DFT results

Task: estimate the M06 result for Bi₄GeTe₇ (space group P3̄m1, #164).
Answer: computed direct gap Eg,dir 1.646 eV
When Bi4GeTe7 (P-3m1) is measured, the band gap is 0.22 eV (0 K).

Q: What does HSE12s give for CuGeInS₄ (space group I4̄, #82) (lattice parameters set to CuInSiS₄ values)?
A: The computed direct gap Eg,dir is 2.721 eV.

Q: What does HSE06+D3 give for xenon (Xe) (space group P6₃/mmc, #194) (under 1.5 GPa pressure)?
A: The computed direct gap Eg,dir is 7.488 eV.
In experiments on Xe (Fm-3m) at ambient pressure, the band gap is 9.3 eV (exciton series limit in absorption and reflection).

Q: What does hybrid DFT (HSE06) give for ordered In₀.₂Al₀.₈P (space group I4̄, #82)?
A: The computed direct gap Eg,dir is 2.822 eV.

Q: What does TPSSh give for sulfur (S) (space group Cmcm, #63) (under 4 GPa pressure)?
A: The computed direct gap Eg,dir is 1.516 eV.

Task: estimate the DFT (LDA) result for thortveitite (Sc2Si2O7) (space group C2/m) (at 3 GPa).
Answer: computed direct gap Eg,dir 4.535 eV

Task: estimate the hybrid DFT (HSE06) result for Be₃SeTe₄Zn₂ (space group R3m, #160) (uniaxial strain ∥ [112̄0]: -2.25%).
Answer: computed direct gap Eg,dir 2.071 eV

Q: What does Hartree-Fock give for Al₂Ga₃InSb₆ (space group C222, #21)?
A: The computed direct gap Eg,dir is 6.158 eV.

Q: What does OFR2 give for SrPdH6 (space group R-3m) (-2.25% uniaxial strain along [0001], other dimensions held)?
A: The computed direct gap Eg,dir is 2.554 eV.

Q: What does hybrid DFT (HSE06) give for AuBaScTe₃ (space group P2₁/m, #11)?
A: The computed direct gap Eg,dir is 0.860 eV.

Task: estimate the hybrid DFT (HSE06) result for Be₃Hg₂S₅ (space group R3m, #160).
Answer: computed direct gap Eg,dir 1.900 eV and hole effective mass (harmonic mean over directions) 0.657 m₀

Task: estimate the HISS result for Cd₂PbRb₂Se₄ (space group C2/m, #12).
Answer: computed direct gap Eg,dir 2.728 eV

Task: estimate the GW (G0W0@r2SCAN) result for GeP₂Sr (space group I4̄2d, #122).
Answer: computed direct gap Eg,dir 2.097 eV

Task: estimate the LDA (VWN) result for ordered Ga₀.₅Al₀.₅Se (space group P6̄m2, #187) (lattice parameters set to GaAlTe₂ values) (remark: doubtful: the gap is so narrow that the bands may be crossed or inverted).
Answer: computed direct gap Eg,dir 0.236 eV

Task: estimate the RS-DDH result for beta-beryllium oxide (biaxially strained by -1.2% in the (100) plane).
Answer: computed direct gap Eg,dir 10.77 eV
When unstrained BeO (P63mc) is measured, the band gap is 10.6 eV.

Task: estimate the r2SCAN0 result for InNaSe₃Zr (space group P2₁/m, #11).
Answer: computed direct gap Eg,dir 1.867 eV

Q: What does DFT-PBEsol give for cristobalite-type BAsO4 (space group I-4) (+2.4% biaxial strain in the (110) plane, other dimensions held)?
A: The computed direct gap Eg,dir is 4.679 eV.

Task: estimate the hybrid DFT (HSE06) result for Ag3PSe4 (space group P-43m) (remark: doubtful).
Answer: computed direct gap Eg,dir 0.944 eV

Task: estimate the GW (G0W0@PBE) result for half-Heusler TiCoSb (space group F-43m) (+1.5% biaxial strain in the (001) plane, other dimensions held).
Answer: computed direct gap Eg,dir 1.982 eV

Task: estimate the hybrid DFT (HSE06) result for w-BN (space group P63mc).
Answer: computed direct gap Eg,dir 10.01 eV
As measured, BN (hexagonal (layered), P63/mmc) has a smallest direct gap of 6.42 eV (film, 300 K, photocurrent excitation spectroscopy).

Task: estimate the evGW0@r2SCAN result for ordered In₀.₆Al₀.₄As (space group R3m, #160) (uniaxial strain ∥ [0001]: +4.5%).
Answer: computed direct gap Eg,dir 0.634 eV

Q: What does DD-PBE0 give for Br₃Fr₂I₂K₃ (space group C2/m, #12)?
A: The computed direct gap Eg,dir is 6.346 eV.

Task: estimate the HISS result for HfI₆Ru (space group P3̄1m, #162) (+1.5% biaxial strain in (0001), no Poisson relaxation).
Answer: computed direct gap Eg,dir 3.310 eV

Q: What does hybrid DFT (HSE06) give for LiBiF6 (space group P312)?
A: The computed direct gap Eg,dir is 5.365 eV.

Q: What does QSGW give for AlGaS₂Se (space group Cm, #8) (biaxially strained by +0.5% in the (100) plane)?
A: The computed direct gap Eg,dir is 4.059 eV.

Q: What does hybrid DFT (HSE06) give for Ga6Si5 (space group R-3c) (on the lattice of Al6Si5)?
A: The computed direct gap Eg,dir is 0.708 eV.

Q: What does hybrid DFT (HSE06) give for MgTe (space group F-43m) (-1% uniaxial strain along [001])?
A: The computed direct gap Eg,dir is 3.234 eV.
As measured, unstrained MgTe (F-43m) has a band gap of 3.6 eV.

Q: What does DFT-PBEsol give for GeMgO₆Sc₂ (space group R3, #146)?
A: The computed direct gap Eg,dir is 4.416 eV.

Q: What does DFT (r2SCAN) give for AlKS₂ (space group R3̄m, #166)?
A: The computed direct gap Eg,dir is 3.691 eV.

Task: estimate the hybrid DFT (HSE06) result for gamma-magnesium orthosilicate (uniaxial strain ∥ [111]: +1.5%).
Answer: computed direct gap Eg,dir 6.905 eV
Experiment gives unstrained Mg2SiO4 (forsterite, Pnma) a band gap of 8.7 eV (300 K, normal-incidence specular reflectance).

Q: What does revM06 give for CaSiTeO6 (space group P-6c2) (+4.5% uniaxial strain along [0001])?
A: The computed direct gap Eg,dir is 7.669 eV.

Q: What does DFT (r2SCAN) give for AlBGaInP₄ (space group Pm, #6) (uniaxial strain ∥ [001]: -3.6%, transverse dimensions constant)?
A: The computed direct gap Eg,dir is 0.824 eV.